[LAK] phenakite (Be₂SiO₄): second-order elastic constant C33 = 405 GPa, second-order elastic constant C44 = 95.0 GPa, second-order elastic constant C66 = 99.1 GPa; vs expt.: C33 = 391 GPa, C44 = 91.4 GPa
[SCAN] NH₄Cl (space group P-43m): second-order elastic constant C33 = 48.4 GPa, second-order elastic constant C44 = 14.3 GPa, second-order elastic constant C66 = 14.3 GPa
[vdW-DF2] CsMnBr₃ (space group P6₃/mmc): second-order elastic constant C33 = 36.5 GPa, second-order elastic constant C44 = 2.9 GPa, second-order elastic constant C66 = 8.3 GPa; vs expt.: C33 = 39.3 GPa (single crystal, 298 K, ultrasonic phase comparison), C44 = 2.9 GPa (single crystal, 298 K, ultrasonic phase comparison)
[GGA-PBE] chlorargyrite (AgCl): second-order elastic constant C33 = 52.4 GPa, second-order elastic constant C44 = 6.3 GPa, second-order elastic constant C66 = 6.3 GPa; vs expt.: C44 = 6.22 GPa (cubic, single crystal, 298 K)
[r²SCAN] C15 HfV₂ (space group Fd-3m): second-order elastic constant C33 = 195 GPa, second-order elastic constant C44 = 29.1 GPa, second-order elastic constant C66 = 54.2 GPa; vs expt.: C44 = 17 GPa (200 K, sound velocity)
[vdW-DF-cx] CsCl-type TlBr (space group Pm-3m): second-order elastic constant C33 = 43.4 GPa, second-order elastic constant C44 = 11.6 GPa, second-order elastic constant C66 = 11.6 GPa; vs expt.: C44 = 7.48 GPa (single crystal, 300 K)
[HSEsol] TbN (space group Fm-3m): second-order elastic constant C33 = 372 GPa, second-order elastic constant C44 = 131 GPa, second-order elastic constant C66 = 131 GPa
[r2SCANh] Ir: second-order elastic constant C33 = 672 GPa, second-order elastic constant C44 = 300 GPa, second-order elastic constant C66 = 300 GPa; vs expt.: C44 = 256 GPa (fcc, 298 K)
[r2SCAN+rVV10] CsCl-type TiFe: second-order elastic constant C33 = 434 GPa, second-order elastic constant C44 = 95.2 GPa, second-order elastic constant C66 = 95.2 GPa; vs expt.: C44 = 74.9 GPa (B2 (CsCl type), ultrasonic resonance and velocity)
[r2SCAN+D3] α-WB: second-order elastic constant C33 = 637 GPa, second-order elastic constant C44 = 251 GPa, second-order elastic constant C66 = 280 GPa
[r2SCAN+D3] Bi₂ZnB₂O₇ (space group Pba2): second-order elastic constant C33 = 186 GPa, second-order elastic constant C44 = 60.9 GPa, second-order elastic constant C66 = 48.9 GPa
[rev-vdW-DF2] Mn₃Sn (space group P6₃/mmc): second-order elastic constant C33 = 241 GPa, second-order elastic constant C44 = 33.4 GPa, second-order elastic constant C66 = 66.5 GPa; vs expt.: C33 = 165.3 GPa (hexagonal kagome, antiferromagnetic, single crystal, 300 K, resonant ultrasound spectroscopy), C44 = 52 GPa (hexagonal kagome, antiferromagnetic, single crystal, 300 K, resonant ultrasound spectroscopy), C66 = 50.8 GPa (hexagonal kagome, antiferromagnetic, single crystal, 300 K, resonant ultrasound spectroscopy)